rutile SnO2 in P42/mnm (+0.8% uniaxial strain along [001]) was studied in MACE-MPA-0 (machine-learned potential), where its lowest zone-center optical phonon frequency (negative if imaginary) equals 113.5 cm⁻¹.

Within PBE, NbTiC2 in P4/mmm is found to have a ρ0λ within the basal plane of 9.788 10⁻¹⁶ Ω m² and a ρ0λ along c of 9.469 10⁻¹⁶ Ω m².

NiGd₃Ge₂ in Pnma was studied in PBE+U, where its magnetic moment per atom equals 3.71 μB per atom.

Within SevenNet-0 (machine-learned potential), SnHfO₄ in I4₁/a is found to have a V/N of 11.6 Å³ per atom.

Within LDA, ZnBeSeTe in Pmm2 (+1.2% biaxial strain in the (100) plane) is found to have a strain energy Es of 1.486 meV atom⁻¹ and a mean biaxial stress (tension positive) of 0.898 GPa.

Sb2SeTe2 in C2/m was studied in PBE+D3(BJ), where its a equals 15.01 Å, its lattice constant b equals 4.141 Å, its unit-cell parameter c equals 9.355 Å, its theoretical density equals 6.616 g/cm³, its mean nearest-neighbor separation equals 2.811 Å and its conventional unit-cell parameter β equals 93.94 degrees.

AlGa₅P₆ in Cm was studied in PBEsol, where its formation energy per atom equals -0.42 eV per atom.

face-centered cubic Pd was studied in PBE, where its V/N equals 15.3 Å³ per atom. Experimentally, it has a volume of 14.71 Å³/atom (diffraction).